Calculated properties

Task: estimate the B3LYP result for Ag3VO4 (C2/c).
Answer: unit-cell parameter a 11.143 angstrom, length of lattice vector b 5.147 angstrom, unit cell dimension c 10.341 angstrom and lattice parameter β 118.18 °
In experiments on Ag3VO4 (C2/c), a = 10.176, b = 4.978, c = 10.214 Å (single crystal, 100 K, single-crystal X-ray diffraction, on the paper's own axes).